Simulation summary

BiRuTaO7 in P1
functional: r2SCAN+rVV10
energy of formation: -1.81 eV per atom

NbSiO4 in Pnma, orthorhombic
functional: r2SCAN
volume: 11.6 Å³ per atom

CuS in R-3m
functional: r2SCAN+rVV10
density: 4.79 g/cm³
cohesive energy: 3.89 eV/atom
states at Fermi level: 0.565 per eV per atom
lab value: CuS (P63/mmc): density 4.6 g/cm³ (288 to 298 K), cohesive energy 670.2 kJ/mol (298 K)

InAlO3 (indium aluminum oxide) in R3c, rhombohedral
functional: HSE06
computed least direct gap: 4.22 eV
density: 6.22 g/cm³
energy above competing phases: 67 meV/atom

BaGdTe2 in P63/mmc
functional: r2SCAN
volume: 36.1 Å³ per atom

NiAs-type MnSe
functional: HSE06
energy of formation: -1.05 eV per atom
lab value: MnSe (Fm-3m): formation enthalpy -160 kJ/mol (powder, vapour decomposition)

NaBH4 in P42/nmc
functional: r2SCAN
net moment: 0.00 μB per atom

Ir3Ru2Ti3Si2O20 in Cmm2, orthorhombic
functional: r2SCAN+U
energy of formation: -2.13 eV per atom

Ti2Co3IrIn2 intermetallic in Pn-3m, cubic
functional: PBEsol
volume: 14.1 Å³ per atom

Ni6Co2YLaB2 in P6/mmm, hexagonal
functional: r2SCAN
energy of formation: -0.33 eV per atom

Zr2TiO6 in I41/amd, (101) surface
functional: r2SCAN
surface energy: 0.95 J/m²

VCo3Be2 intermetallic in Cmcm, orthorhombic
functional: r2SCAN
density: 7.06 g/cm³
energy above competing phases: 55 meV/atom
cohesive energy: 4.61 eV/atom
states at Fermi level: 0.16 per eV per atom

NbWFe4 intermetallic in P63mc, hexagonal
functional: r2SCAN
largest atomic moment: 2.68 μB
magnetisation: 1.48 T
size of the spin polarisation at Fermi level: 18 %
lead of parallel spins over the best other order: 33 meV per magnetic atom

ReRhP2 (rhenium rhodium phosphide) in P21/m, monoclinic
functional: r2SCAN+rVV10
net moment: 0.00 μB per atom

Co4Sn in R-3m
functional: r2SCAN
volume: 12.8 Å³ per atom

BaTiS3 (barium titanium sulfide) in Cc, monoclinic
functional: r2SCANh
computed band gap: 1.22 eV
lab value: BaTiS3 (quasi-1D hexagonal, P63cm): band gap 0.28 eV (optical absorption)